Simulation summary

We ran SevenNet-l3i5 (machine-learned potential) on Mg2CdZnO4 (Pm) and found that its Voigt–Reuss–Hill shear modulus is 36.37 GPa, its Hill-averaged Young's modulus is 98.35 GPa and its νH is 0.352.
We ran r²SCAN+D3(BJ) on a 2D slab of Ta2MoO8 and found that its E_form is -2.4 eV per atom.
When the (001) surface of NiWO4 (P2/c) (9.8 Å film) is calculated with PBEsol, the conduction band minimum below the vacuum level is 5.9 eV.
When NiCu(11-20) (P-6m2) (6.2 Å film) is calculated with PBE, the work function φ is 4.6 eV.
We ran HSE06 on a (100) film of ZrTiO4 (about 10 Å thick, with Se for the outermost O) and found that its conduction band minimum below the vacuum level is 4.2 eV.
We ran PBEsol on ordered Zr0.5Ti0.5Si(010) (Pmc21) (15.4 Å film) and found that its work function φ is 3.8 eV.
We ran PBE on RuNiGe2(001) (P21) (9.5 Å film) and found that its work function φ is 4.3 eV.
When the (010) surface of GeSnO4 (Cmmm) (9.8 Å film) is calculated with PBEsol, the ionisation energy is 7.2 eV.
When a neutral Ta vacancy defect (v_Ta) in B1 TaC (32-atom cell) is calculated with PBE, the density of states N(E) averaged over approximately EF ± 0.4 eV is 0.320 states/eV per atom.
We ran PET-OMat-S+D3(BJ) (machine-learned potential) on KAlTe2 (I4/mcm) and found that its volume is 31 Å³/atom.
When Cs2Pd3Se4 (Fmmm) is calculated with SevenNet-0 (machine-learned potential), the volume is 31 Å³/atom.
When HfTa2Mo2C5(110) (C2/m) (11.9 Å film) is calculated with PBE, the density of states N(E) averaged over approximately EF ± 0.2 eV is 0.361 states/eV per atom.
When ordered CdSe0.5Te0.5(11-20) (P3m1) (8.9 Å film) is calculated with PBE, the ionisation energy is 5.4 eV.
We ran PBEsol on Al2CTe (R3m) and found that its volume is 19 Å³/atom.
When Fe3Ni2(001) (Immm) (13.1 Å film) is calculated with LDA, the magnetic moment per atom is 1.7 μ_B/atom.
When Al2GaNP2(11-20) (P3m1) (7.3 Å film) is calculated with PBE+D4, the ionisation energy is 5.6 eV.
We ran PBE+D3(BJ) on MoSSe (P63mc) and found that its E_form is -0.8 eV per atom.
We ran PET-OMat-S (machine-learned potential) on In2GaAl2Sb5 (Cm) and found that its E_form is -0.1 eV per atom.
We ran PBE on the (11-20) surface of Ba2PtAuAs2 (P-6m2) (8.9 Å film) and found that its work function φ is 3.4 eV.
When Br substituting for Se (Br_Se) (site 3 of 4) in W2SSe2Te (P3m1) (8.33% Br) is calculated with rev-vdW-DF2, the unit-cell edge length a is 3.325 Å, the lattice constant c is 26.41 Å, the ⟨d⟩ from the doped site to its 3 NNs is 2.682 Å and the per-atom volume change ΔV/V0 is 0.225 %.
When a sheet of PbSnGeTe4 (R3m) (1 layer) is calculated with rev-vdW-DF2, the density of states N(E) averaged over approximately EF ± 0.2 eV is 0.582 states/eV per atom.
We ran LDA on Ge2SiC3(010) (Cm) (6.4 Å film) and found that its ionisation energy is 4.8 eV.
We ran LDA on TaMoC2 (P-6m2) and found that its density of states N(E) averaged over approximately EF ± 0.4 eV is 0.500 states/eV per atom.
When H4CdZnO4 (P2/m) is calculated with r²SCAN+D3(BJ), the computed VBM–CBM gap is 2.6 eV.
We ran PBEsol+D3(BJ) on ordered InSe0.5S0.5 (P3m1) and found that its computed smallest direct gap is 0.414 eV.
We ran PBEsol on SnSi2GeO8 (C2) and found that its volume is 15 Å³/atom.
When the (11-20) surface of AlB2-type MgB2 (P6/mmm) (10.6 Å film) is calculated with PW91, the work function φ is 4.5 eV.
When a neutral Br vacancy defect (v_Br) in SrHBr (P4/nmm) (24-atom cell, from the pure elements) is calculated with PBEsol, the formation enthalpy is 4.0 eV.
We ran AM05 on a (110) thin film of LiPd2Sn (about 9 Å thick) (remark: doubtful) and found that its density of states N(E) averaged over approximately EF ± 0.2 eV is 0.337 states/eV per atom.
When WMo2(001) (Cmcm) (4.4 Å film) is calculated with EAM (force field), the specific surface energy is 2.3 J/m^2.
When alpha-GeSe (Pnma) is calculated with HSE06@PBE, the computed smallest direct gap is 1.419 eV. Experiment gives it a smallest direct gap of 1.15 eV (single crystal, room-temperature absorption).
We ran PBEsol on W3Zr2Si4 (C2/m) and found that its E_form is -0.1 eV per atom.